First-principles data

| compound | space group | case | method | remark | result | expt. |
|---|---|---|---|---|---|---|
| Ru$_{4}$AlGe$_{3}$ | Im$\bar{3}$m, cubic | - | GGA-PBEsol | - | bulk modulus 238 GPa | - |
| BeZn$_{2}$Te$_{3}$ | Imm2, orthorhombic | - | r2SCAN meta-GGA | - | density 5.464 g/cm³; mean distance to the nearest neighbour 2.518 Å; lattice constant a 4.209 Å; lattice constant b 12.62 Å; lattice constant c 5.978 Å; mean distance from the Te site to its 4 nearest neighbours 2.583 Å | - |
| hafnium triselenide | P2$_{1}$/m, monoclinic | [100], [010] shear strain component = +0.75% | HSE06+D3(BJ) | - | lowest optical phonon at the zone centre (negative if imaginary) 51.62 cm⁻¹ | - |
| rock-salt indium phosphide | - | - | HSE06 hybrid DFT | - | volume 20.6 Å³ per atom | InP (F-43m): volume = 25.27 Å³/atom (diffraction) |
| Zr$_{2}$SiGeO$_{8}$ | I$\bar{4}$, tetragonal | - | PET-OMAD-S (machine-learned potential) | - | bulk modulus 225 GPa | - |
| Sr$_{3}$Ag$_{2}$Sn$_{2}$P$_{4}$ | P$\bar{3}$m1, trigonal | - | AM05 | - | formation energy -0.52 eV per atom | - |
| zinc selenide | - | +1.5% uniaxial strain parallel to [111] | GGA-PBEsol | - | lowest optical phonon at the zone centre (negative if imaginary) 204.6 cm⁻¹; mean lattice thermal conductivity at 300 K 18.35 W/(m K); lattice thermal conductivity across the c axis at 300 K 18.01 W/(m K); lattice thermal conductivity along the c axis at 300 K 19.04 W/(m K); mean lattice thermal conductivity at 300 K with a single isotope of each element 19.29 W/(m K) | unstrained ZnSe (F-43m): thermal conductivity = 19 W/(m K) (300 K), thermal conductivity = 17.68 W/(m K) (295 K, photopyroelectric diffusivity and effusivity) |
| InGaAl4N3P3 | Cm | - | HSE06 hybrid DFT | - | calculated smallest direct gap 1.219 eV | - |
| CuAlSnSe$_{4}$ | I$\bar{4}$, tetragonal | (001)-plane biaxial strain: -2% | HSE06 hybrid DFT | - | calculated smallest direct gap 1.721 eV; energy relative to the unstrained cell 3.173 meV/atom; mean in-plane stress, positive in tension -1.024 GPa | - |
| BaMgS$_{2}$ | Cmcm, orthorhombic | - | GGA-PBEsol | - | lowest optical phonon at the zone centre (negative if imaginary) -48.14 cm⁻¹; mean electronic relative permittivity 4.964; long-wavelength refractive index (mean over directions) 2.228 | - |
| Zr2Pd3Ag | P4mm | - | HSE06 hybrid DFT | - | volume 17.5 Å³ per atom | - |
| PtSeSO$_{8}$ | Cm, monoclinic | - | HSE06+D3 | - | highest zone-centre vibration of the computed cell 1362 cm⁻¹; energy of mixing from PtS2O8 and PtSe2O8 in the C2/m structure 2.488 meV/atom | - |
| Hg$_{2}$SbI$_{2}$ | P$\bar{1}$, triclinic | - | PET-OMat-S+D3(BJ) (machine-learned potential) | - | formation energy -0.36 eV per atom | - |
| NbWGe | P$\bar{6}$2m, hexagonal | - | GGA-PBEsol | - | formation energy -0.24 eV per atom | - |
| AgScZr$_{2}$ | Pmm2, orthorhombic | - | SevenNet-l3i5 (machine-learned potential) | without LO-TO splitting | highest zone-center phonon 191 cm⁻¹ | - |
| MoSnO$_{2}$ | C2/m, monoclinic | - | MS0 | - | calculated band gap 0.00 eV | - |
| magnesium dititanate | Cmcm, orthorhombic | lattice fixed to that of MgHf$_{2}$O$_{5}$ | r2SCAN meta-GGA | - | mean distance to the nearest neighbour 1.966 Å; mean distance from the Ti site to its 6 nearest neighbours 2.063 Å | - |
| Ti$_{2}$SiMoC$_{4}$ | P3m1, trigonal | - | GGA-PBEsol | without LO-TO splitting | highest zone-center phonon 756 cm⁻¹ | - |
| CuAuTe$_{2}$ | P3m1, trigonal | - | HSE06 hybrid DFT | - | volume 27.2 Å³ per atom | - |
| CaGaTaO$_{5}$ | C2/c, monoclinic | - | GGA-PBEsol | - | hole mass (harmonic mean over directions) 2.258 m_e; highest zone-centre vibration of the computed cell 892.2 cm⁻¹ | - |
| quicklime | - | (110)-plane biaxial strain: +1% | PET-OMat-S+D3(BJ) (machine-learned potential) | - | lowest optical phonon at the zone centre (negative if imaginary) 251.5 cm⁻¹ | - |
| Ba2LaRuO6 | R-3 | +1.5% biaxial strain in the (0001) plane | HSE06 hybrid DFT | not the ground state | lowest optical phonon at the zone centre (negative if imaginary) 70.63 cm⁻¹ | - |
| Mn$_{4}$Pd$_{3}$Fe | P4/mmm, tetragonal | - | GGA-PBEsol | without LO-TO splitting | highest zone-center phonon 273 cm⁻¹ | - |
| ZrGe$_{5}$O$_{3}$ | P31m, trigonal | - | r2SCAN meta-GGA | - | formation energy -0.62 eV per atom | - |
| Zr$_{2}$Zn$_{3}$Al | Pmm2, orthorhombic | - | SevenNet-0 (machine-learned potential) | - | shear modulus (Hill average) 28.42 GPa; Young's modulus (Hill average) 78.29 GPa; Poisson's ratio (Hill average) 0.378; longitudinal speed of sound in a polycrystal 4.760 km/s; transverse speed of sound in a polycrystal 2.111 km/s; elastic Debye temperature 272.7 K | - |
| ordered Ir$_{3}$Si$_{0.5}$Ge$_{0.5}$ | I$\bar{4}$2m, tetragonal | - | r2SCAN+SOC | - | calculated band gap 0.00 eV | - |
| La$_{2}$Au$_{4}$ZnGaIn$_{2}$ | C222, orthorhombic | - | GGA-PBEsol | - | volume 22.0 Å³ per atom | - |
| ZnSiN2 | R-3m | +0.5% uniaxial strain along [0001] | GGA-PBEsol | - | volume 8.6 Å³ per atom | - |
| MgHg$_{4}$STe$_{4}$ | Imm2, orthorhombic | uniaxial [001] strain of -3%, laterally clamped | N12 | - | energy relative to the unstrained cell 4.711 meV/atom; uniaxial stress, positive in tension -1.452 GPa | - |
| Ga$_{3}$AlPAs$_{3}$ | R3m, rhombohedral | - | AK13 | - | calculated band gap 1.82 eV | - |
| NiAu2Ag | Cm | - | AM05 | - | calculated band gap 0.00 eV | - |
| Al5As3Sb2 | Imm2 | +1% biaxial strain in the (001) plane | WC | - | calculated smallest direct gap 0.738 eV | - |